We ran DFT (r2SCAN) on Be2ZrO4 (beryllium zirconium oxide) in #32 and found that its heat of formation is -3.1 eV per atom.
When Fe2BiO (iron bismuth oxide) in #141 is calculated with DFT (r2SCAN), the Ep,mid/Ep,max of the three principal plasma energies is 1, the solar-weighted absorptance of a planar surface is 41 %, the daylight transmittance at a film thickness of 10 nm is 20 %, the −Re(ε)/Im(ε) at a wavelength of 633 nm is 0.05, the R(633 nm) is 57 % and the ΔR between polarizations at 633 nm is 1 points.
When GeSiTe3 in #5 (temperature: 300) is calculated with derived from AMSET without the carriers' screening of phonons (r2SCAN's bands fitted to HSE06's, with spin-orbit coupling), and from the phonons' Boltzmann equation (r2SCAN+rVV10), the peak n-type ZT at 600 K with the lattice thermal conductivity scaled from 300 K is 1.21.
We ran r2SCAN's bands fitted to HSE06's (with spin-orbit coupling) on CsSnSb (cesium tin antimonide) in #186 (temperature: 600, bands: hse06, carriers: holes, doping: 19) and found that its electronic band gap used (HSE06 hybrid functional, spin-orbit effects included) is 0.47 eV.
We ran DFT (r2SCAN) on Ti3GaC (titanium gallium carbide) in #221 and found that its compression modulus is 164 GPa.
When LiIn4Se5 (lithium indium selenide) in #166 is calculated with DFT (r2SCAN), the magnetic moment is 0.0 μB per atom.
We ran DFT (r2SCAN) on TaSi2N4 in #160 and found that its heat of formation is -1.2 eV per atom.
We ran hybrid DFT (HSE06) on Cd2Hg2GeS6 in #9 and found that its computed bandgap energy is 1.8 eV.
When the (101) surface of BaMgCdBiSb in P2/m is calculated with DFT (r2SCAN), the E_surf is 0.5 J m⁻².
We ran r2SCAN, with independent particles on TaWB2 (tantalum tungsten boride) in #26 and found that its thin-film extinction coefficient (k) at λ = 193 nm is 2.20, its n (film, λ = 193 nm) is 2.20 and its thickness for OD 3 at 193 nm is 47 nm.
When LaGaN2 in P21/c is calculated with G0W0@r2SCAN, the computed difference between the direct and fundamental G0W0 band gaps without excitonic effects is 0.00 eV.
When the (100) facet of Cd2Cs4GeSiTe8 in #29 is calculated with r2SCAN+rVV10 (remark: perhaps lowered by a distortion), the E_surf is 0.3 J m⁻².
We ran r2SCAN+U on PbNi2F6 in P-31m (remark: the magnetic order is undecided) and found that its maximum local magnetic moment is 1.75 μB, its μ_0M_s is 0.00 T and its lowest energy among non-FM spin configurations, referenced to FM is 0.0 meV per magnetic atom.
When the La-Mg compound LaMg3 in #225 is calculated with DFT (r2SCAN), the heat of formation is -0.2 eV per atom. In the lab, it shows a formation enthalpy of -51.7 kJ/mol (DO3).
When the Mn-Ag compound MnAg2 in #139 is calculated with DFT (r2SCAN), the magnetic moment is 1.4 μB per atom.
We ran r2SCAN with the coupling to phonons on Mo6MgLi2CN8 in #160 and found that its Sommerfeld constant γ from r2SCAN is 8.31 mJ/(mol K²).
When CuHg2AlTe4 in Pmn21 (temperature: 300, bands: hse06, carriers: electrons, doping: 19) is calculated with strained cells' stresses (r2SCAN), the longitudinal elastic constant cl (input to AMSET) is 71 GPa.
We ran a learned potential, quasi-harmonic to first order, on a structure that the potential relaxed and DFT didn't on LuBO3 in C2/c and found that its mean linear thermal expansivity at 300 K calculated with a machine-learned force field (MLFF) is 6.2 ppm/°C, its mean linear thermal expansion coefficient from 300 to 1000 K predicted by a machine-learning potential is 7.7 ppm/°C, its mean Grüneisen constant at 300 K using a machine-learned force field is 1.38 and its αV KT (300 K, ML potential) is 3.41 MPa/K. Experiment gives LuBO3 (calcite, R-3c) a linear thermal expansion coefficient of 13 10⁻⁶/K (along c).
When Sn3I4Cl2 in #62 is calculated with rev-vdW-DF2, the heat of formation is -0.7 eV per atom.
We ran DFT (r2SCAN) on hafnium orthosilicate (HfSiO4) in #141 (temperature: 300) and found that its r2SCAN Boltzmann-transport lattice thermal conductivity κl along the best-conducting direction at 300 K is 22.25 W/(m·K), its isotope-pure κph at T = 300 K, averaged over directions (BTE, r2SCAN) is 20.45 W/(m·K), its four-phonon (4ph) share of scattering among the phonons responsible for heat transport at 300 K from the Peierls–Boltzmann equation in r2SCAN is 3.2 %, its thermal-conductivity-weighted median phonon mean free path at 300 K from r2SCAN BTE calculations is 88.5 nm, its aa component of the lattice thermal conductivity tensor at 300 K (BTE with r2SCAN force constants) is 19.35 W/(m·K) and its component of the lattice thermal conductivity tensor along b at 300 K (DFT-r2SCAN, BTE) is 19.35 W/(m·K). Measurements on it find a thermal conductivity of 13.3 W/(m K) (polycrystal, 97.6% dense, 303 K, laser flash and hot disk).
We ran DFT (r2SCAN) on the Os-Ir-Al compound OsIr3Al4 in #229 and found that its shear modulus G is 150 GPa and its Young's modulus (Y) is 377 GPa.
When lutetium oxyselenide (Lu2O2Se) in #194 is calculated with r2SCAN+rVV10, the average volume per atom is 16 Å3/atom.
When LuBiAlTe3 in P-3m1 is calculated with HSE06 with spin-orbit coupling, the bandgap calculated using HSE06 with SOC is 0.35 eV and the HSE06 topologically non-trivial gap is 0.35 eV.
When the (10-17) surface of Ca2Ti3N5 in R-3m is calculated with DFT (r2SCAN), the E_surf is 1.2 J m⁻².
When Ti3B4C in #166 (spin-orbit: if heavy) is calculated with phonons alone in r2SCAN, at 300 K, the electron-phonon resistivity ρe-ph at T = 300 K is 6.71 μΩ-cm and the r2SCAN electron mean free path at 300 K, including any spin-orbit correction is 38.5 nm.
When the (121) facet of α-divanadium carbide is calculated with DFT (r2SCAN), the vacuum work function is 4.6 eV.
We ran r2SCAN+U on FeTi2TaO8 in Cmmm and found that its heat of formation is -2.9 eV per atom.
When the K-Pt-In compound K3PtIn in #187 is calculated with DFT (r2SCAN), the average volume per atom is 47 Å3/atom.
We ran DFT (r2SCAN) on VTi4SiB2 in #140 and found that its heat of formation is -0.7 eV per atom.
We ran hybrid DFT (HSE06) on ScIrSe3 (scandium iridium selenide) in #62 and found that its computed bandgap energy is 1.0 eV.
We ran r2SCAN+U on CaFeTi2O6 (calcium iron titanium oxide) in #137 and found that its shear modulus G is 114 GPa and its Young's modulus (Y) is 289 GPa.
We ran strained cells' stresses (r2SCAN) on In4S3 (indium sulfide) in #58 (temperature: 600, bands: hse06, carriers: holes, doping: 19) and found that its longitudinal elastic constant cl (input to AMSET) is 53 GPa.